Relaxed structures from a DFT study of interstitial Ni in WO3 (P21/c)

They can include metastable forms and reference structures, such as a clean host or a free molecule. Learned potentials proposed many of the starting structures, and made any amorphous part.

A periodic cell (NiO48W16, charge +1, atomic moments summing to 1 μB), relaxed in r2SCAN with forces of up to 0.17 eV/Å left:
65
Lattice="0 -10.3897 0 10.5708 0 0.0118 5.0934 -5.1948 7.7434" pbc="T T T"
O 3.911 -6.817 0.087
O 9.234 -6.806 0.085
O 3.938 -1.591 0.051
O 9.012 -1.646 0.057
Ni 7.015 -1.708 0.627
O 2.408 -10.58 1.732
O 7.648 -10.612 1.739
O 10.289 -10.183 1.65
O 4.986 -10.121 1.695
W 1.224 -9.191 1.672
W 6.48 -9.094 1.691
O 2.412 -5.366 1.739
O 7.697 -5.403 1.723
O 5.013 -4.952 1.677
O 10.307 -4.978 1.688
W 1.23 -3.954 1.677
W 6.547 -4.026 1.758
O 5.544 -2.26 2.066
W 3.909 -11.756 2.219
O 8.096 -8.016 2.22
O 10.784 -7.573 2.206
O 5.481 -7.519 2.157
W 3.868 -6.567 2.224
W 9.235 -6.606 2.219
O 2.828 -2.805 2.214
O 10.792 -2.323 2.16
W 9.221 -11.78 2.295
O 2.792 -7.997 2.26
O 8.16 -2.855 2.421
O 11.71 -9.467 3.843
O 6.443 -9.393 3.838
O 6.4 -4.216 3.835
O 11.725 -4.184 3.832
O 3.919 -11.387 3.933
O 9.181 -6.166 3.921
O 3.912 -6.149 3.935
O 9.233 -11.29 3.975
O 7.568 -12.787 5.524
W 11.719 -9.007 5.539
O 7.578 -7.598 5.54
O 12.859 -7.611 5.481
W 11.714 -3.782 5.543
O 4.879 -13.22 5.631
O 10.161 -13.187 5.611
O 12.856 -12.781 5.556
W 6.438 -8.996 5.55
O 4.885 -8.004 5.628
O 10.175 -8.012 5.601
W 6.438 -3.782 5.562
O 7.912 -5.024 6.02
O 13.197 -5.019 6.011
W 9.126 -11.585 6.127
W 14.403 -11.598 6.113
O 5.33 -10.589 6.091
O 7.919 -10.218 6.052
O 13.213 -10.218 6.06
W 9.11 -6.405 6.079
W 14.389 -6.401 6.071
O 5.305 -5.405 6.147
O 10.614 -5.386 6.088
O 10.616 -10.573 6.169
O 6.441 -13.963 7.712
O 11.704 -13.958 7.714
O 6.428 -8.766 7.711
O 11.741 -8.703 7.729

A periodic cell (NiO48W16, charge +1, atomic moments summing to 1 μB), relaxed in r2SCAN with forces of up to 0.30 eV/Å left:
65
Lattice="0 -10.3897 0 10.5708 0 0.0118 5.0934 -5.1948 7.7434" pbc="T T T"
O 4.037 -6.839 0.046
O 9.312 -6.736 0.054
O 9.301 -1.613 0.058
O 4.041 -1.524 0.072
W 6.544 -9.208 1.648
O 7.655 -5.393 1.646
O 2.393 -10.606 1.696
O 7.662 -10.627 1.692
O 10.278 -10.166 1.732
W 1.246 -9.205 1.667
O 2.39 -5.412 1.684
O 4.98 -4.964 1.723
W 6.516 -3.995 1.668
O 4.98 -10.128 1.815
O 10.279 -4.924 1.816
W 1.344 -3.951 1.756
W 9.322 -6.489 1.985
O 8.093 -8.033 2.088
O 2.849 -2.814 2.077
W 3.962 -11.753 2.205
W 9.219 -11.806 2.215
O 2.805 -8.015 2.154
O 5.505 -7.56 2.166
O 10.778 -7.539 2.153
W 3.952 -6.62 2.202
O 8.088 -2.824 2.164
O 10.785 -2.357 2.188
O 5.485 -2.338 2.218
O 11.781 -9.364 3.839
O 6.509 -4.191 3.831
O 11.902 -4.17 3.804
O 3.788 -11.419 3.943
O 9.149 -11.397 3.926
O 6.686 -9.246 3.882
Ni 7.813 -7.779 3.874
O 8.956 -6.331 3.861
O 3.884 -6.226 3.917
W 11.68 -8.941 5.549
W 6.417 -3.76 5.538
O 10.21 -13.262 5.572
O 4.862 -13.224 5.562
O 7.568 -12.755 5.591
O 4.915 -8.058 5.62
O 10.132 -8.02 5.565
O 12.845 -7.561 5.604
W 11.852 -3.937 5.559
O 12.812 -12.757 5.666
O 7.548 -7.536 5.667
W 6.498 -9.213 5.776
O 5.375 -10.657 5.944
O 10.659 -5.448 5.912
W 14.291 -11.605 5.989
O 10.673 -10.619 6.031
O 5.379 -5.416 6.028
O 13.276 -5.012 6.007
W 9.253 -11.743 6.063
O 8.006 -10.224 6.074
O 13.263 -10.151 6.072
W 14.528 -6.537 6.072
W 9.093 -6.353 6.097
O 7.987 -4.94 6.077
O 11.64 -14.064 7.673
O 6.367 -13.987 7.7
O 6.361 -8.844 7.7
O 11.628 -8.763 7.702

A periodic cell (NiO48W16, atomic moments summing to 1.9 μB), relaxed in r2SCAN with forces of up to 0.20 eV/Å left:
65
Lattice="0 -10.3897 0 10.5708 0 0.0118 5.0934 -5.1948 7.7434" pbc="T T T"
O 9.205 -6.887 0.048
O 9.126 -1.828 0.036
O 3.915 -6.89 0.072
O 3.904 -1.647 0.062
Ni 9.171 -3.687 0.928
O 7.82 -5.221 1.547
O 10.349 -5.016 1.643
O 2.425 -10.497 1.692
O 7.749 -10.495 1.728
O 5.063 -10.221 1.669
O 10.342 -10.215 1.683
W 1.251 -9.027 1.668
W 6.52 -9.048 1.671
O 2.474 -5.329 1.699
O 5.071 -5.069 1.681
W 1.376 -3.846 1.689
W 6.421 -3.829 1.694
O 10.612 -2.458 2.064
W 3.869 -11.571 2.227
O 5.356 -7.649 2.191
O 10.623 -7.607 2.211
W 3.888 -6.511 2.243
W 9.153 -6.49 2.246
O 8.008 -2.745 2.224
O 5.342 -2.434 2.225
W 9.185 -11.559 2.252
O 2.687 -7.933 2.277
O 7.942 -7.872 2.266
O 2.703 -2.704 2.273
O 6.466 -9.477 3.848
O 6.459 -4.288 3.845
O 11.758 -4.265 3.841
O 3.866 -11.25 3.947
O 11.716 -9.47 3.867
O 9.129 -6.077 3.949
O 9.217 -11.303 3.976
O 3.9 -6.14 3.966
O 4.892 -13.189 5.54
O 7.589 -12.826 5.509
O 12.868 -12.81 5.515
O 7.588 -7.629 5.506
O 12.853 -7.627 5.504
W 6.429 -3.813 5.536
O 10.197 -13.23 5.608
W 6.556 -9.109 5.557
W 11.691 -9.012 5.555
O 4.913 -8.031 5.612
O 10.153 -8.007 5.564
W 11.822 -3.899 5.556
O 7.919 -10.278 6.038
W 9.194 -11.737 6.11
W 14.38 -11.618 6.108
O 5.291 -10.574 6.145
O 13.181 -10.211 6.148
W 14.46 -6.54 6.055
W 9.089 -6.416 6.106
O 10.573 -5.389 6.114
O 13.187 -5.075 6.058
O 7.865 -5.047 6.095
O 10.593 -10.597 6.161
O 5.269 -5.388 6.156
O 6.386 -13.883 7.697
O 11.705 -13.927 7.695
O 6.49 -8.735 7.697
O 11.606 -8.66 7.713

A periodic cell (NiO48W16, atomic moments summing to 2 μB), relaxed in r2SCAN with forces of up to 0.21 eV/Å left:
65
Lattice="0 -10.3897 0 10.5708 0 0.0118 5.0934 -5.1948 7.7434" pbc="T T T"
O 9.228 -1.733 0.037
O 3.877 -6.943 0.07
O 9.248 -6.865 0.07
O 3.968 -1.678 0.06
O 2.44 -10.554 1.62
O 5.088 -10.251 1.635
O 7.757 -10.551 1.662
O 10.362 -10.227 1.704
W 1.261 -9.121 1.689
W 6.567 -9.119 1.656
O 2.43 -5.402 1.689
O 7.731 -5.351 1.687
O 5.071 -5.058 1.661
O 10.346 -5.046 1.713
W 1.254 -3.93 1.669
W 6.572 -3.924 1.694
W 3.916 -11.713 2.165
W 9.197 -11.715 2.234
O 8.039 -7.962 2.209
O 5.404 -7.648 2.199
W 3.933 -6.492 2.221
O 2.737 -2.753 2.226
O 8.004 -2.765 2.235
O 10.679 -2.448 2.192
O 10.712 -7.628 2.265
W 9.208 -6.527 2.251
O 5.374 -2.454 2.254
O 2.815 -8.085 2.462
O 6.546 -9.498 3.827
O 6.474 -4.313 3.848
O 11.791 -4.262 3.846
O 9.157 -11.348 3.946
O 3.844 -11.071 3.857
O 11.808 -9.562 3.922
O 3.904 -6.075 3.918
O 9.115 -6.136 3.959
Ni 3.298 -9.094 4.294
O 4.823 -8.121 5.371
O 12.894 -7.687 5.437
O 4.905 -13.203 5.524
O 7.564 -12.854 5.541
O 12.908 -12.818 5.547
W 6.487 -9.119 5.535
O 10.167 -8.012 5.549
O 10.232 -13.183 5.569
O 7.55 -7.617 5.577
W 6.386 -3.944 5.552
W 11.734 -3.882 5.553
W 11.561 -9.156 5.667
O 13.273 -10.183 6.039
W 9.004 -11.789 6.099
W 14.403 -11.711 6.11
O 5.336 -10.628 6.053
O 7.935 -10.248 6.075
W 14.345 -6.518 6.082
W 9.06 -6.441 6.096
O 5.296 -5.447 6.093
O 10.567 -5.383 6.068
O 13.194 -5.097 6.093
O 7.895 -5.031 6.134
O 10.567 -10.614 6.159
O 6.387 -13.886 7.734
O 11.704 -13.932 7.687
O 6.367 -8.767 7.691
O 11.676 -8.717 7.706

A periodic cell (NiO48W16, charge +2, atomic moments summing to 2 μB), relaxed in r2SCAN with forces of up to 0.19 eV/Å left:
65
Lattice="0 -10.3897 0 10.5708 0 0.0118 5.0934 -5.1948 7.7434" pbc="T T T"
O 3.95 -1.662 0.033
O 9.284 -1.688 0.04
O 9.295 -6.789 0.076
O 2.443 -10.557 1.626
O 7.675 -10.606 1.613
W 6.5 -9.156 1.643
O 2.424 -5.377 1.596
O 7.673 -5.41 1.602
W 1.333 -3.944 1.583
O 5.012 -10.179 1.66
O 10.351 -10.191 1.695
W 1.399 -9.093 1.653
O 5.036 -4.956 1.681
O 10.285 -4.91 1.711
W 6.647 -3.932 1.655
O 2.804 -7.935 2.121
W 9.214 -6.614 2.144
W 3.95 -11.773 2.208
W 9.245 -11.582 2.156
O 8.068 -8.005 2.207
O 5.479 -7.584 2.191
O 10.73 -7.58 2.222
W 4.019 -6.47 2.17
O 2.751 -2.787 2.185
O 5.458 -2.364 2.195
O 8.141 -2.885 2.304
O 10.683 -2.44 2.283
Ni 9.712 -3.867 3.448
O 6.533 -9.497 3.774
O 11.817 -9.408 3.806
O 9.151 -5.903 3.823
O 11.726 -4.295 3.843
O 6.472 -4.248 3.82
O 3.844 -11.35 3.903
O 9.121 -11.261 3.869
O 3.899 -6.153 3.881
O 10.098 -13.275 5.33
O 7.646 -7.641 5.439
O 4.86 -13.2 5.543
O 7.571 -12.81 5.521
W 6.613 -9.118 5.483
W 11.716 -8.981 5.506
O 4.973 -8.048 5.535
O 10.205 -7.967 5.499
O 12.905 -7.609 5.532
W 6.399 -3.793 5.516
O 12.857 -12.803 5.568
W 11.901 -3.933 5.598
W 9.224 -11.734 6.022
O 5.337 -10.586 6.027
O 10.638 -10.602 6.015
O 7.957 -10.281 6.022
O 13.241 -5.056 6.001
W 14.407 -11.573 6.089
O 13.213 -10.218 6.069
W 14.538 -6.6 6.058
W 9.096 -6.396 6.089
O 5.31 -5.4 6.068
O 10.588 -5.371 6.1
O 7.883 -5.048 6.061
O 6.439 -8.723 7.637
O 6.384 -13.918 7.691
O 11.652 -13.935 7.673
O 9.166 -12.075 7.738
O 11.708 -8.702 7.698

A periodic cell (NiO48W16, charge +3, atomic moments summing to 1 μB), relaxed in r2SCAN with forces of up to 0.23 eV/Å left:
65
Lattice="0 -10.3897 0 10.5708 0 0.0118 5.0934 -5.1948 7.7434" pbc="T T T"
O 3.977 -1.654 0.046
O 9.333 -6.728 0.125
O 9.329 -1.725 0.053
O 2.446 -10.582 1.618
O 7.661 -10.583 1.579
O 2.38 -5.4 1.555
O 7.63 -5.439 1.608
W 1.415 -3.88 1.598
O 10.371 -10.262 1.733
O 5.012 -10.146 1.684
W 1.422 -9.109 1.662
W 6.491 -9.079 1.653
O 4.992 -4.943 1.693
W 6.651 -3.944 1.653
O 10.23 -4.83 1.799
W 9.163 -11.557 2.135
O 2.804 -7.948 2.079
W 9.226 -6.608 2.13
W 4.005 -11.712 2.214
O 8.066 -7.989 2.234
O 5.468 -7.563 2.195
O 10.713 -7.588 2.245
W 3.991 -6.436 2.156
O 2.77 -2.775 2.162
O 5.456 -2.36 2.209
O 8.127 -2.889 2.252
O 10.65 -2.522 2.427
Ni 9.832 -3.93 3.39
O 9.031 -11.269 3.849
O 6.566 -9.498 3.769
O 11.839 -9.39 3.8
O 9.184 -5.767 3.805
O 11.813 -4.343 3.841
O 6.458 -4.238 3.816
O 3.841 -11.35 3.916
O 3.855 -6.162 3.867
O 10.071 -13.333 5.187
O 7.667 -7.64 5.434
O 7.55 -12.822 5.542
W 6.639 -9.119 5.476
W 11.695 -8.985 5.504
O 4.991 -8.06 5.517
O 10.207 -7.948 5.475
W 6.375 -3.805 5.516
O 4.846 -13.201 5.563
O 12.857 -12.807 5.609
O 12.905 -7.622 5.567
W 11.924 -3.954 5.603
O 10.632 -10.632 5.938
W 9.21 -11.767 5.972
O 5.341 -10.582 6.015
O 7.969 -10.295 6.035
O 5.304 -5.421 6.043
O 13.252 -5.063 6.037
W 14.412 -11.56 6.1
O 13.214 -10.224 6.076
W 14.541 -6.635 6.065
W 9.1 -6.377 6.108
O 10.598 -5.359 6.118
O 7.876 -5.051 6.081
O 6.341 -13.947 7.706
O 11.633 -13.904 7.68
O 9.206 -12.103 7.689
O 6.427 -8.695 7.651
O 11.672 -8.737 7.691

A periodic cell (NiO48W16, charge +3, atomic moments summing to 2.8 μB), relaxed in r2SCAN with forces of up to 0.19 eV/Å left:
65
Lattice="0 -10.3897 0 10.5708 0 0.0118 5.0934 -5.1948 7.7434" pbc="T T T"
O 3.972 -1.667 0.036
O 9.32 -1.727 0.045
O 9.313 -6.779 0.087
O 2.444 -10.576 1.607
O 7.672 -10.592 1.575
W 6.491 -9.098 1.648
O 2.412 -5.391 1.558
O 7.648 -5.427 1.583
W 1.359 -3.925 1.581
O 10.372 -10.257 1.723
O 5.026 -10.176 1.68
W 1.423 -9.106 1.655
O 5.018 -4.959 1.69
O 10.288 -4.912 1.714
W 6.659 -3.944 1.655
W 9.181 -11.559 2.142
O 2.8 -7.945 2.091
W 9.243 -6.592 2.118
W 3.973 -11.752 2.217
O 8.06 -7.976 2.207
O 5.46 -7.585 2.202
O 10.708 -7.605 2.239
W 4 -6.443 2.166
O 2.733 -2.779 2.173
O 5.439 -2.382 2.216
O 8.127 -2.889 2.304
O 10.625 -2.525 2.372
Ni 9.785 -3.845 3.539
O 6.571 -9.501 3.771
O 11.847 -9.399 3.807
O 9.188 -5.782 3.787
O 6.473 -4.254 3.822
O 3.838 -11.351 3.914
O 9.054 -11.248 3.854
O 3.863 -6.148 3.875
O 11.765 -4.343 3.871
O 10.066 -13.319 5.199
O 7.661 -7.637 5.43
O 4.861 -13.208 5.536
O 7.567 -12.818 5.538
W 6.591 -9.084 5.468
W 11.71 -8.981 5.504
O 4.977 -8.058 5.489
O 10.216 -7.95 5.468
W 6.384 -3.804 5.517
O 12.857 -12.812 5.581
O 12.905 -7.604 5.555
W 11.936 -3.958 5.627
W 9.162 -11.683 6.005
O 5.35 -10.584 6.021
O 10.631 -10.62 5.959
W 14.412 -11.56 6.088
O 7.96 -10.265 6.073
O 13.224 -10.217 6.084
W 14.538 -6.617 6.067
W 9.105 -6.386 6.101
O 5.318 -5.427 6.054
O 10.601 -5.352 6.126
O 7.89 -5.059 6.077
O 13.275 -5.059 6.054
O 6.43 -8.691 7.64
O 6.356 -13.942 7.695
O 11.63 -13.906 7.671
O 9.188 -12.096 7.701
O 11.694 -8.712 7.699

A periodic cell (NiO120W40, charge +2, atomic moments summing to 2 μB), relaxed in r2SCAN with forces of up to 0.12 eV/Å left:
161
Lattice="5.0934 -10.3897 7.7434 -10.3788 -5.1948 -7.7494 5.4774 -10.3897 -7.7316" pbc="T T T"
W -3.738 -14.384 -13.814
O -3.767 -14.617 -11.663
O -1.077 -16.569 -11.567
O -6.373 -11.385 -11.567
W -3.806 -14.204 -9.956
W 1.462 -14.223 -9.964
O -0.054 -18.408 -9.917
O -2.636 -18.01 -9.926
O -5.323 -13.208 -9.917
O -0.038 -13.202 -9.901
O -2.627 -12.819 -9.922
W -1.127 -22.002 -9.389
O -2.286 -20.618 -9.426
W -1.138 -16.799 -9.399
O -4.861 -15.807 -9.419
O 0.404 -15.811 -9.447
O -2.278 -15.403 -9.427
W -6.431 -11.629 -9.406
W -1.135 -11.607 -9.359
O -4.917 -10.607 -9.432
O 0.385 -10.604 -9.4
O -7.601 -10.243 -9.443
O -2.307 -10.23 -9.396
O 1.443 -19.173 -7.783
O -3.825 -13.962 -7.781
O 1.449 -13.971 -7.794
O -3.851 -8.791 -7.783
O -1.204 -22.423 -7.686
O -1.18 -17.205 -7.689
O -6.486 -12.039 -7.696
O -1.196 -12.029 -7.654
O 4.086 -12.044 -7.699
O -6.48 -6.823 -7.689
O -0.122 -20.594 -6.061
W 1.34 -19.544 -6.073
O -0.132 -15.38 -6.061
W -3.917 -14.381 -6.081
W 1.358 -14.349 -6.084
O -5.431 -10.192 -6.052
O -0.146 -10.195 -6.06
O 5.149 -10.211 -6.082
W -3.902 -9.165 -6.072
W 1.39 -9.216 -6.077
O 2.573 -20.951 -6.038
O -2.733 -15.763 -6.035
O 2.542 -15.774 -6.041
O 5.156 -15.406 -6.044
O -2.739 -10.575 -6.015
O 2.55 -10.6 -6.047
O -8.016 -5.372 -6.036
O 0.29 -23.183 -5.576
O 0.311 -17.974 -5.569
O -4.972 -12.776 -5.556
O 0.301 -12.783 -5.555
O 5.591 -12.806 -5.56
O -7.663 -8.002 -5.562
O -2.388 -7.978 -5.57
O -4.985 -7.586 -5.576
O 2.908 -23.562 -5.494
W -1.261 -22.185 -5.529
W 3.967 -22.126 -5.48
O -2.383 -18.36 -5.548
O 2.901 -18.379 -5.539
W -1.242 -16.967 -5.526
W 3.99 -16.944 -5.53
O -2.385 -13.161 -5.503
O 2.903 -13.192 -5.54
W -6.477 -11.757 -5.539
W -1.237 -11.772 -5.513
W 4.07 -11.809 -5.523
O 2.886 -8.003 -5.519
O 0.308 -7.607 -5.532
W -6.531 -6.594 -5.541
W -1.197 -6.608 -5.545
O -3.988 -4.203 -3.969
O 1.338 -19.819 -3.914
O -3.943 -14.616 -3.911
O 1.36 -14.647 -3.912
O 6.646 -14.633 -3.915
O 1.298 -9.496 -3.889
O -3.953 -9.427 -3.92
O 4.007 -21.722 -3.784
O -1.25 -16.56 -3.818
O 3.986 -16.558 -3.82
O -6.56 -11.381 -3.831
O 4.033 -11.368 -3.824
O -1.217 -11.337 -3.788
O -1.298 -6.182 -3.845
W 1.283 -19.412 -2.205
W 6.576 -19.411 -2.214
O -0.225 -18.383 -2.174
O 5.066 -18.393 -2.193
O -2.824 -18.012 -2.184
O 2.459 -18.028 -2.174
O 7.758 -18.035 -2.19
W -4.032 -14.273 -2.196
W 1.314 -14.206 -2.218
W 6.58 -14.211 -2.211
O -5.495 -13.205 -2.18
O -0.206 -13.203 -2.216
O 5.064 -13.211 -2.201
O -2.814 -12.819 -2.152
O 2.476 -12.816 -2.214
W -4.016 -9.006 -2.215
W 1.272 -9.047 -2.192
O -0.25 -8.048 -2.163
O 2.448 -7.662 -2.207
O -2.842 -7.631 -2.195
W 1.299 -3.812 -2.215
O -0.234 -2.81 -2.192
O -2.838 -2.442 -2.214
O 8.08 -20.628 -1.681
O -5.087 -15.813 -1.699
O 5.481 -15.803 -1.685
O -2.479 -15.413 -1.696
W -1.386 -11.655 -1.725
W 3.991 -11.61 -1.665
O -5.069 -10.623 -1.684
O -2.455 -10.218 -1.686
O 2.827 -10.224 -1.658
W -1.322 -6.42 -1.67
O 0.189 -5.417 -1.711
O -2.497 -5.029 -1.726
W -1.296 -16.796 -1.648
W 3.968 -16.81 -1.647
O 0.207 -15.768 -1.62
O 2.791 -15.419 -1.631
O 0.292 -10.683 -1.472
O 6.544 -19.173 -0.034
O -4.013 -13.971 -0.045
O 6.54 -13.977 -0.044
O 1.251 -13.699 0.007
O -1.322 -12.08 0.026
O 3.92 -12.064 0.034
O 1.295 -8.676 -0.029
O -1.391 -6.813 0.042
O 1.257 -3.606 -0.046
O 3.931 -17.24 0.056
Ni 0.699 -11.665 0.419
O 2.261 -10.698 1.522
O 2.341 -15.768 1.606
O -0.276 -10.224 1.559
O 7.647 -15.762 1.715
O -0.324 -15.369 1.651
O 4.951 -15.39 1.678
W 1.197 -14.398 1.696
W 6.455 -14.365 1.666
O 4.937 -10.168 1.677
W 1.213 -9.051 1.676
O 2.349 -5.431 1.698
W 1.195 -4.019 1.661
O 0.141 -12.681 2.123
O 2.729 -13.212 2.241
O 5.383 -12.774 2.161
W 3.833 -11.778 2.19
O 2.756 -8.051 2.203
O 0.092 -7.613 2.173
O 6.433 -14.601 3.818
O 1.146 -9.459 3.81
O 3.79 -11.331 3.888
W 3.745 -11.644 6.07

A periodic cell (NiO120W40, charge +4), relaxed in r2SCAN with forces of up to 0.12 eV/Å left:
161
Lattice="5.0934 -10.3897 7.7434 -10.3788 -5.1948 -7.7494 5.4774 -10.3897 -7.7316" pbc="T T T"
W -3.615 -14.437 -13.819
O -1 -16.605 -11.555
O -3.681 -14.596 -11.647
O -6.233 -11.36 -11.554
O -0.008 -18.429 -9.894
O -2.588 -18.035 -9.931
W -3.722 -14.194 -9.94
W 1.559 -14.226 -9.947
O -5.261 -13.199 -9.91
O 0.04 -13.203 -9.89
O -2.545 -12.815 -9.872
O -2.222 -20.652 -9.459
O -7.494 -10.229 -9.452
W -0.997 -22.084 -9.39
W -1.058 -16.813 -9.389
O -4.875 -15.778 -9.436
O 0.452 -15.809 -9.418
O -2.258 -15.445 -9.436
W -6.303 -11.591 -9.394
W -1.022 -11.604 -9.369
O -4.796 -10.591 -9.361
O -2.196 -10.233 -9.392
O 1.532 -19.126 -7.765
O -3.739 -13.964 -7.759
O 1.493 -13.961 -7.771
O -1.116 -22.439 -7.678
O -1.119 -17.206 -7.678
O -6.407 -12.034 -7.699
O 4.174 -12.008 -7.697
O -3.685 -8.713 -7.731
O -6.376 -6.836 -7.678
O -1.024 -11.954 -7.607
W 1.525 -19.447 -6.054
O 2.614 -15.799 -6.097
O 5.213 -15.369 -6.077
W -3.872 -14.395 -6.064
W 1.497 -14.379 -6.072
O -2.69 -10.64 -6.115
O 2.594 -10.606 -6.072
O -5.332 -10.18 -6.085
O 5.203 -10.185 -6.051
W 1.672 -9.082 -6.093
O -5.376 -4.992 -6.051
O 2.601 -20.968 -6.028
O -0.041 -20.545 -6.028
O -2.664 -15.763 -6.025
O -0.072 -15.367 -6.018
O -0.141 -9.964 -5.957
W -3.797 -9.22 -6.049
O -7.949 -5.427 -6.035
O 0.397 -23.182 -5.56
O -2.316 -18.371 -5.593
O 2.994 -18.366 -5.567
O 2.995 -13.204 -5.577
O -4.883 -12.784 -5.563
O 5.693 -12.79 -5.575
W -1.146 -11.801 -5.582
W 4.174 -11.813 -5.561
O -7.551 -8.029 -5.574
W -1.276 -6.385 -5.56
O 2.977 -23.585 -5.509
W -1.002 -22.061 -5.527
O 0.365 -17.973 -5.544
W -1.14 -16.906 -5.534
W 4.196 -16.92 -5.545
O 0.394 -12.74 -5.51
W -6.427 -11.801 -5.546
O 2.991 -7.957 -5.535
O -4.821 -7.569 -5.518
W -6.384 -6.636 -5.52
O -2.268 -13.164 -5.425
O -2.076 -8.191 -5.265
O 0.331 -7.682 -5.274
Ni -0.507 -9.062 -4.392
O 1.428 -19.819 -3.883
O -3.884 -14.641 -3.927
O 1.421 -14.624 -3.929
O 6.693 -14.645 -3.919
O -1.167 -10.926 -3.928
O 1.213 -9.552 -3.912
O -3.917 -9.495 -3.913
O -1.311 -6.019 -3.854
O -3.884 -4.229 -3.93
O 4.07 -21.757 -3.798
O -1.219 -16.584 -3.82
O 4.092 -16.553 -3.843
O -6.466 -11.392 -3.841
O 4.097 -11.42 -3.848
O -0.296 -8.152 -2.56
W 6.645 -19.387 -2.251
O -0.184 -13.156 -2.265
O -2.75 -12.811 -2.276
O -2.805 -7.631 -2.259
W 1.384 -19.397 -2.18
O -0.141 -18.4 -2.15
O 5.137 -18.392 -2.175
O -2.755 -18.029 -2.18
O 2.549 -18.013 -2.195
O 7.82 -18.021 -2.215
W 6.75 -14.307 -2.202
W -3.872 -14.236 -2.221
W 1.318 -14.198 -2.23
O -5.43 -13.225 -2.16
O 2.499 -12.821 -2.193
W -3.949 -9.023 -2.222
O 2.475 -7.601 -2.208
W 1.358 -3.84 -2.228
O -0.155 -2.836 -2.181
O -2.746 -2.467 -2.191
O 5.128 -13.239 -2.13
W 1.457 -9.055 -2.05
O 2.825 -10.216 -1.887
O 0.289 -5.48 -1.763
O 5.57 -20.987 -1.694
O 8.146 -20.628 -1.729
O -5.019 -15.806 -1.72
O 0.242 -15.784 -1.703
O 5.528 -15.799 -1.656
O -2.418 -15.428 -1.689
O 2.842 -15.425 -1.657
W 4.13 -11.756 -1.725
O -2.463 -10.229 -1.661
W -1.25 -6.458 -1.733
O -2.417 -5.077 -1.66
W -1.248 -16.839 -1.645
W 4.013 -16.799 -1.618
W -1.273 -11.601 -1.625
O -5.036 -10.613 -1.639
O 0.224 -10.605 -1.589
O 6.659 -19.122 -0.054
O 1.256 -13.959 -0.052
O 1.272 -8.749 -0.106
O 1.34 -3.617 -0.064
O -3.919 -13.994 -0.043
O 6.629 -14.018 -0.035
O 3.918 -11.985 0.004
O -1.247 -6.919 -0.037
O 3.962 -17.265 0.087
O -1.364 -12.062 0.059
O 2.398 -10.588 1.645
W 1.309 -3.999 1.64
O 2.338 -15.853 1.675
O 7.757 -15.802 1.691
O 5.091 -15.507 1.712
W 6.667 -14.374 1.679
W 1.137 -14.263 1.667
O -0.27 -10.18 1.671
O 5.017 -10.211 1.657
W 1.251 -9.211 1.669
O 2.43 -5.408 1.683
O 2.772 -13.238 2.135
O 5.429 -12.841 2.119
O 0.162 -12.749 2.155
W 3.936 -11.839 2.169
W -1.451 -11.741 2.224
O 2.793 -8 2.153
O 0.194 -7.579 2.155
O 6.519 -14.61 3.799
O 1.204 -9.409 3.762
O 3.875 -11.425 3.872
W 3.848 -11.612 6.063
